DFT (r2SCAN) predicts that ScCo3Si7 (R-3c) has a B_0 of 174 GPa. hybrid DFT (HSE06) predicts that Li8PbO6 (R-3) has a calculated bandgap of 4.09 eV. r2SCAN+rVV10 predicts that Bi₂Ba₆SbN (P2₁/c) has an average Bader volume of Ba of 32.9 Å^3, an average Bader volume of Bi of 66.6 Å^3, an average Bader volume of Sb of 56.2 Å^3 and an average Bader volume of N of 22.4 Å^3. hybrid DFT (HSE06) predicts that KTlIn2I4 (P2/m) has a calculated bandgap of 2.25 eV. DFT (r2SCAN) predicts that ScZr2Au3 (Cmmm) (remark: metallic, and in good metals electrons carry most of the heat) has a K/G of 4.14, a longitudinal wave speed c_L of 3.89 km/s, a shear-wave speed c_s of 1.66 km/s, an average speed of sound of 1.88 km/s, a Debye temp. of 206 K and a minimum lattice thermal conductivity κ_min of 0.55 W/mK. r2SCAN shifted to the HSE06 gap predicts that Sr2PbO4-type dicadmium stannate has a long-wavelength refractive index of 2.07, a high-frequency relative permittivity of 4.30, a real part of the complex refractive index at 589 nm of 2.16, a long-wavelength birefringence of 0.016, a double refraction for 589 nm light of 0.011 and a direct absorption edge (α = 1 μm⁻¹) of 2.79 eV. DFT (r2SCAN) gives TaRh₃Sr₈O₁₆ (I4̄) a magnetic moment per atom of 0.06 μB/atom. DFT (r2SCAN) gives cobalt phosphosulphide (CoPS) (Pca2₁) a C11 of 394 GPa, a C12 of 40.5 GPa, a C13 of 43.0 GPa, a C22 of 390 GPa, a C23 of 39.0 GPa and a C33 of 398 GPa. DFT (r2SCAN) gives Y₅Si₄ (Pnma) a mean atoms-in-molecules (AIM) charge on Y of 1.52 e and a mean atoms-in-molecules (AIM) charge on Si of -1.90 e. r2SCAN+rVV10 predicts that Sc3Bi2Sb (Immm) has an absorptive part of the interband relative permittivity at 3 eV of 15 and an absorptive part of the interband relative permittivity at 5 eV of 8.1. DFT (r2SCAN) predicts that TiNbV (P4/nmm) has a volume-normalized absorption cross section of a small nanosphere in water (400–700 nm) of 13 μm²/μm³ and a volume-normalized absorption cross section of a small nanosphere in water (700–1350 nm) of 4.1 μm²/μm³. DFT (r2SCAN) predicts that CrPdAl2 (P4/mmm) has a B_0 of 131 GPa. When Bi2TeSe2 (alloy, R-3m) is measured, the band gap is 0.25 eV (ARPES at 10-80 K). hybrid DFT (HSE06) gives Bi₂TeSe₂ (Immm) a calculated bandgap of 0.68 eV. r2SCAN+rVV10 predicts that Ba2Mg3AgBi4 (P-4m2) (remark: elastically unstable) has a C11 of 59.5 GPa, a C12 of 32.0 GPa, a C13 of 28.7 GPa, a C33 of 58.8 GPa, a C44 of 13.4 GPa and a C66 of -7.3 GPa. r2SCAN + spin-orbit coupling predicts that cubic CsPbBr3 (Pm-3m) has a valence-band spin splitting of 0.00 meV, a VB spin-splitting coefficient α of 0.00 eV Å, a spin-orbit split-off energy of the conduction band of 1.68 eV, a spin splitting of the conduction band of 0.00 meV and a conduction band spin splitting parameter α_c of 0.00 eV Å. r2SCAN shifted to the HSE06 gap gives TiEuO₃Cl (C2/m) a n (λ = 589 nm, E at 47° to c) of 2.02, a refractive index n at 30° from [100] (λ = 589 nm) of 2.09 and an index of refraction for b-polarized light (589 nm) of 2.14. r2SCAN+rVV10 shifted to the HSE06 gap gives ScTlI₄ (C2/m) a refractive index at 589 nm nearly normal to the bc plane of 2.33, an index of refraction for b-polarized light (589 nm) of 2.42 and a n (λ = 589 nm, E at 3° to c) of 2.65. DFT (r2SCAN) predicts that BaNiSbH2 (P63/mmc) has an ω_p of 3.83 eV, a root mean square (RMS) electron velocity on the Fermi surface of 5.47 ×10⁵ m/s, a bulk resistivity × electron mean free path of 18.7 ×10⁻¹⁶ Ω m², a lowest plasma frequency ω_p of 3.76 eV, a highest plasma frequency ω_p in any direction of 3.95 eV and an electrical resistivity times electron mean free path (ρ·λ) for transport along the best axis of 18.0 ×10⁻¹⁶ Ω m². hybrid DFT (HSE06) gives InMn₂K₃Cl₉ (P3̄m1) a calculated bandgap of 0.32 eV. r2SCAN+rVV10 predicts that tellurium (Te) (R3̄m) has an average Bader volume of Te of 34.2 Å^3. DFT (r2SCAN) predicts that SnGaSc₂ (P2₁/m) has a shear modulus G of 47.8 GPa, an E of 120 GPa, a Poisson's ratio of 0.25, a density ρ of 5.30 g/cm^3, a bulk modulus under hydrostatic loading of 79.6 GPa and a universal anisotropic index of 0.76. DFT (r2SCAN) gives Al₂ZnAg (C2/m) an electronic density of states at the Fermi level N(E_F) of 0.29 per eV per atom. r2SCAN+rVV10 shifted to the HSE06 gap predicts that CrInSe₃ (P2₁/m) has a n (λ = 589 nm, E at 27° to c) of 3.69, an index of refraction for b-polarized light (589 nm) of 4.17 and a refractive index n at 28° from [100] (λ = 589 nm) of 4.11. DFT (r2SCAN) gives RhNiAg₂O₄ (P2/m) a mean local plus induced spin moment per Ni atom of 1.39 μB and a mean local plus induced spin moment per Rh atom of 0.40 μB. r2SCAN+U gives PbCoOsO6 (P312) a shear modulus G of 50.8 GPa, an E of 130 GPa, a Poisson's ratio of 0.28, a density ρ of 8.01 g/cm^3, a bulk modulus under hydrostatic loading of 84.4 GPa and a universal anisotropic index of 1.2. r2SCAN+rVV10 predicts that Y₈AsTe₄Se₃ (R3̄m) has a formation enthalpy of -1.81 eV atom⁻¹. DFT (r2SCAN) predicts that Sn₂AlGa₂RhSc₃ (Amm2) has a closest Rh–Al contact distance of 2.57 angstrom, a closest Rh–Ga contact distance of 2.62 angstrom, a closest Sc–Rh contact distance of 2.72 angstrom and a closest Ga–Sn contact distance of 2.76 angstrom. hybrid DFT (HSE06) gives La2Y3Se4 (Immm) a calculated bandgap of 0.00 eV. DFT (r2SCAN) gives Ba8MgIn2 (Immm) a principal component of the electric field gradient at the magnesium site of 0.80 ×10²¹ V/m², an asymmetry parameter η of the Mg EFG tensor of 0.91, an abs(C_Q) for Mg of 3.83 MHz, a Mg NQR frequency ν_NQR (highest line) of 1.03 MHz, a principal component of the electric field gradient at the indium site of -4.56 ×10²¹ V/m² and an asymmetry parameter η of the In EFG tensor of 0.86. DFT (r2SCAN) gives Sr10(PO4)6S (P-3) a mean atoms-in-molecules (AIM) charge on Sr of 1.67 e, a mean atoms-in-molecules (AIM) charge on P of 3.86 e, a mean atoms-in-molecules (AIM) charge on O of -1.60 e and a mean atoms-in-molecules (AIM) charge on S of -1.50 e. r2SCAN+U gives VOF2 (P1) an effective hole mass m_h parallel to [11̄0] of 3.6 m₀. DFT (r2SCAN) predicts that ZrSc₂F₁₁ (Ibam) has a conduction-band density-of-states effective mass of 19 m₀, a conduction band effective density of states N_c at 300 K of 2.1e+21 per cm³, a spacing of the two lowest conduction bands in the spin channel of the CBM of 0.00 eV, an absolute energy difference between the majority- and minority-spin conduction band edges of 4.75 eV, an effective mass of holes of 4.3 m₀ and a DOS effective mass m*_DOS (holes) of 2.7 m₀.